Simulation summary

formula & space group & case & method & result & expt. \\
\hline
C15 CaAl2 & - & - & LAK & average volume per atom 21 Å³/atom & volume = 21.49 Å³/atom (diffraction) \\
chalcopyrite CuGaS2 & I-42d, #122 & - & r2SCAN+rVV10 & highest Γ-point phonon frequency including LO-TO splitting 395 cm^-1 & - \\
cubic SiP2O7 & Pa-3, #205 & - & PBE0 & computed smallest valence-to-conduction band separation at the same k-point 8.75 eV & - \\
EuVO4 & I41/amd & - & vdW-DF3-opt2 & magnetic moment 1.0 μB/atom & - \\
Ba5(BO3)3F & Pnma & on the r2SCAN structure & G0W0@HSE06 & computed smallest valence-to-conduction band separation at the same k-point 7.07 eV & optical gap = 5.42 eV (orthorhombic, Sr5(BO3)3F type, single crystal, 80 K, optical absorption) \\
monoclinic NaNiO2 & - & - & r2SCAN+D3 & bulk elastic modulus 137 GPa & bulk modulus = 119.6 GPa (monoclinic Jahn-Teller distorted layered, 290 K, high-pressure neutron powder diffraction) \\
tetragonal LaCuOSe & P4/nmm, #129 & - & HSEsol & average volume per atom 18 Å³/atom & volume = 18.19 Å³/atom (diffraction) \\
Bi4Si3O12 & I-43d & - & DFT-PBEsol & ΔE_f -2.1 eV atom⁻¹ & - \\